First-principles data

formula  space group  system  functional  remark  result  lab value
tetragonal AlC2Zr  P4/mmm  -  PET-OMAD-S (machine-learned potential)  -  G_VRH 105.1 GPa; VRH Young's modulus 267.2 GPa; elastic stiffness constant C11 384.8 GPa; elastic stiffness constant C12 117.0 GPa; elastic stiffness constant C13 103.4 GPa; elastic stiffness constant C33 341.7 GPa  -
hexagonal AlCHfNb  P63mc  -  PET-MAD-S 1.6 (machine-learned potential)  -  volume 15.4 A^3/atom  -
wurtzite GaN  P63mc  +2% uniaxial strain along [1-100]  LDA  -  elastic strain energy 3.945 meV/atom; uniaxial normal stress (compression negative) 5.829 GPa  -
In2BAlN4  I-42m  -  PBE  -  hole effective mass mh* harmonically averaged over directions 0.286 m_e  -
CuBiH4  Cmmm  at 3 GPa  r2SCAN+D3(BJ)-ATM  doubtful: it relaxed to a cell whose proportions differ from the given one's by over 8%  volume 10.6 A^3/atom  -
wurtzite AlN  P63mc  on the lattice of GaN  PBE  without LO-TO splitting  maximum zone-center phonon frequency (no LO-TO splitting) 632 1/cm  AlN (F-43m): highest zone-centre phonon = 646 cm⁻¹ (film, infrared spectroscopic ellipsometry)
Cr2WHfN4  P3m1  -  PBEsol  doubtful  volume 9.3 A^3/atom  -
NiAs-type BiRh  P63/mmc  -  SevenNet-l3i5 (machine-learned potential)  -  volume 21.7 A^3/atom  volume = 20.55 Å³/atom (diffraction)
cubic Mo  Im-3m  P = 3 GPa  LAK  -  volume 16.2 A^3/atom  Mo (Im-3m) at ambient pressure: volume = 15.57 Å³/atom (diffraction)
orthorhombic CGe3Si2Ta2  Cmm2  -  LDA  -  E_form 0.20 eV per atom  -
monoclinic C2Ge2Si3Sn  Pm  P = 15 GPa  GFN1-xTB (tight binding)  doubtful: it relaxed to a cell whose proportions differ from the given one's by over 8%  volume 14.2 A^3/atom  -
trigonal AlGaInP3  P3m1  +3% isotropic strain within the (0001) plane  PBEsol  -  elastic strain energy 19.20 meV/atom; half-trace of the in-plane stress tensor (compression negative) 4.532 GPa  -
trigonal AgAl6CoCu2  P3m1  uniaxial strain ∥ [0001]: +1.6%  r²SCAN  -  calculated band-gap energy 0.00 eV  -
zinc-blende AsGa  F-43m  -2.4% isotropic strain within the (001) plane  PBE+D2  -  hole effective mass mh* harmonically averaged over directions 0.099 m_e; elastic strain energy 10.75 meV/atom  unstrained AsGa (F-43m): hole mass = 0.51 m_e (300 K)
orthorhombic K3RbSeTe4  Imm2  -  SCAN  doubtful: it includes the strain energy of another functional's geometry  energy per atom referenced to the R3m atomic arrangement -0.399 meV/atom  -
cubic Al2Pd  Fm-3m  -  PET-MAD-S 1.6 (machine-learned potential)  -  E_form -0.62 eV per atom  -